DFT results

Formula	Symmetry	Case	Method	Remark	Result	measured
Nb2 Se3	No. 11	under uniaxial strain of +2.4% in the [100] direction	DFT (PBE)	-	a-axis length 6.801 Å; b lattice parameter 3.432 Å; length of lattice vector c 9.257 Å; crystal density 6.718 g/cm3; mean nearest-neighbor separation 2.590 Å; shortest bond length from Se to its first coordination sphere 2.533 Å	Nb2 Se3 (P21/m): a = 6.503, b = 3.434, c = 9.215 Å (diffraction, on the paper's own axes); unstrained Nb2 Se3 (Mo2S3 type, P21/m): density 7.012 g/cm³ (X-ray density, X-ray diffraction)
Co6 In3 Li1 Sb3	No. 187	-	DFT (PBEsol)	-	a-axis length 5.301 Å; length of lattice vector c 8.239 Å; crystal density 8.863 g/cm3; mean nearest-neighbor separation 2.535 Å	-
LiCoO2	Fd-3m	-	PBE+U	-	a-axis length 8.043 Å	a = 8.002 Å (LT, cubic spinel-type)
LuNiTl4	Cmcm	-	DFT (PBE)	-	a-axis length 3.854 Å; b lattice parameter 18.61 Å; length of lattice vector c 8.542 Å	-
Au4 Br2 Cl1 N3	No. 5	under uniaxial strain of +3% in the [100] direction	DFT (r2SCAN)	-	a-axis length 11.80 Å; b lattice parameter 5.100 Å; length of lattice vector c 8.352 Å; crystal density 8.497 g/cm3; maximum distance from N to its first-shell neighbors 2.076 Å; strain averaged over the two transverse directions -0.977 %	-
O4 Ti1 V1	No. 119	-	DFT (PBE)	-	a-axis length 3.771 Å; length of lattice vector c 9.576 Å; crystal density 3.970 g/cm3; mean nearest-neighbor separation 1.929 Å	-
Ba1 Mn2 Sb2	No. 139	under uniaxial strain of +2.4% in the [110] direction	DFT (PBEsol)	not the ground state	a-axis length 4.491 Å; length of lattice vector c 12.33 Å; crystal density 6.553 g/cm3; mean nearest-neighbor separation 2.832 Å; shortest bond length from Mn to its first coordination sphere 2.652 Å; maximum distance from Mn to its first-shell neighbors 2.652 Å	unstrained Ba1 Mn2 Sb2 (tetragonal ThCr2Si2-type, I4/mmm): a = 4.397, c = 14.33 Å (single crystal, 300 K, single-crystal XRD)
Ag2HOI	Pnma	-	DFT (PBEsol)	doubtful	a-axis length 10.68 Å	-
Mg1 N4 Si2 Zn1	No. 7	under 5 GPa pressure	DFT (PBEsol)	-	a-axis length 4.971 Å; b lattice parameter 5.209 Å; length of lattice vector c 8.017 Å; crystal density 4.110 g/cm3; mean nearest-neighbor separation 1.807 Å; shortest bond length from N to its first coordination sphere 1.726 Å	-
MnP-type PtGe	No. 62	-	DFT (PBEsol)	-	a-axis length 5.740 Å; b lattice parameter 3.702 Å; length of lattice vector c 6.090 Å; crystal density 13.74 g/cm3; mean nearest-neighbor separation 2.487 Å; shortest bond length from Ge to its first coordination sphere 2.487 Å	a = 5.719, b = 3.697, c = 6.084 Å (diffraction, on the paper's own axes)
Br3 Cs2 Ge2 I3	No. 47	under 1.5 GPa pressure	DFT (PBE)	-	a-axis length 5.462 Å; b lattice parameter 5.752 Å; length of lattice vector c 11.78 Å; crystal density 4.629 g/cm3; mean nearest-neighbor separation 3.039 Å	-
C1 Ge5 Si2	No. 156	-	DFT (PBEsol)	-	a-axis length 3.782 Å; length of lattice vector c 12.54 Å; crystal density 4.613 g/cm3; mean nearest-neighbor separation 2.260 Å; shortest bond length from C to its first coordination sphere 2.013 Å; maximum distance from C to its first-shell neighbors 2.253 Å	-
Pb2NbRuO6	P4/mmm	-1.5% biaxial strain in the (001) plane	DFT (PBE)	-	a-axis length 3.992 Å; length of lattice vector c 8.098 Å; crystal density 9.063 g/cm3; mean nearest-neighbor separation 2.135 Å; shortest bond length from Ru to its first coordination sphere 1.996 Å; maximum distance from Ru to its first-shell neighbors 2.057 Å	-
Co15 Sm2 Zn2	No. 166	-	DFT (PBE)	-	a-axis length 8.420 Å; length of lattice vector c 12.14 Å	-
Cd1 Te1	No. 181	-	DFT (PBEsol)	-	a-axis length 4.529 Å; length of lattice vector c 10.29 Å; crystal density 6.544 g/cm3; mean nearest-neighbor separation 2.840 Å; shortest bond length from Te to its first coordination sphere 2.840 Å; maximum distance from Te to its first-shell neighbors 2.840 Å	Cd1 Te1 (F-43m): density 5.849 g/cm³
Cd1 P1 Te3	No. 12	+1.2% biaxial strain parallel to (001)	PBE+D3(BJ)	-	a-axis length 7.049 Å; b lattice parameter 12.21 Å; length of lattice vector c 7.403 Å; crystal density 5.771 g/cm3; mean nearest-neighbor separation 2.531 Å; shortest bond length from Cd to its first coordination sphere 3.007 Å	-
ordered Si0.5Ge0.5	No. 40	under uniaxial strain of +1.6% in the [100] direction	DFT (r2SCAN)	-	a-axis length 3.987 Å; b lattice parameter 11.03 Å; length of lattice vector c 7.841 Å; crystal density 3.881 g/cm3; mean nearest-neighbor separation 2.383 Å; shortest bond length from Si to its first coordination sphere 2.365 Å	-
Nb1 Ru1	No. 123	-	DFT (PBEsol)	-	a-axis length 3.028 Å; length of lattice vector c 3.367 Å; crystal density 10.44 g/cm3; mean nearest-neighbor separation 2.724 Å; shortest bond length from Ru to its first coordination sphere 2.724 Å; maximum distance from Ru to its first-shell neighbors 3.367 Å	a = 3.11 Å (β' martensite, tetragonal, intermediate-temperature phase)
Mo1 N1 Si1 W1	No. 25	under uniaxial strain of +2% in the [010] direction	DFT (PBE)	-	a-axis length 2.799 Å; b lattice parameter 3.049 Å; length of lattice vector c 6.129 Å; crystal density 10.22 g/cm3; mean nearest-neighbor separation 2.282 Å; shortest bond length from Mo to its first coordination sphere 2.191 Å	-
Sc2PbS4	Pnma	+3% uniaxial strain along [001]	DFT (PBE)	-	a-axis length 11.64 Å; b lattice parameter 3.752 Å; length of lattice vector c 14.17 Å; crystal density 4.565 g/cm3; mean nearest-neighbor separation 2.653 Å; shortest bond length from Sc to its first coordination sphere 2.570 Å	Sc2PbS4 (Pnma): a = 11.659, b = 3.753, c = 13.693 Å (diffraction, on the paper's own axes); unstrained Sc2PbS4 (orthorhombic): density 4.711 g/cm³ (X-ray density)
CsFe12Zn	Fm-3c	-	DFT (PBE)	-	a-axis length 11.77 Å	-
Cr1 N3 Nb1 Zr1	No. 107	-	DFT (PBE)	-	a-axis length 3.142 Å; length of lattice vector c 13.20 Å; crystal density 7.091 g/cm3; mean nearest-neighbor separation 2.090 Å; shortest bond length from Zr to its first coordination sphere 2.117 Å; maximum distance from Zr to its first-shell neighbors 2.326 Å	-
Hg1 In1 Ni1 O4	No. 74	-	PBE+U	-	a-axis length 6.309 Å; b lattice parameter 6.609 Å; length of lattice vector c 8.940 Å	-
ordered Ta0.5Nb0.5C	No. 166	-	DFT (PBE)	-	a-axis length 3.168 Å; length of lattice vector c 15.54 Å; crystal density 10.99 g/cm3; mean nearest-neighbor separation 2.236 Å	-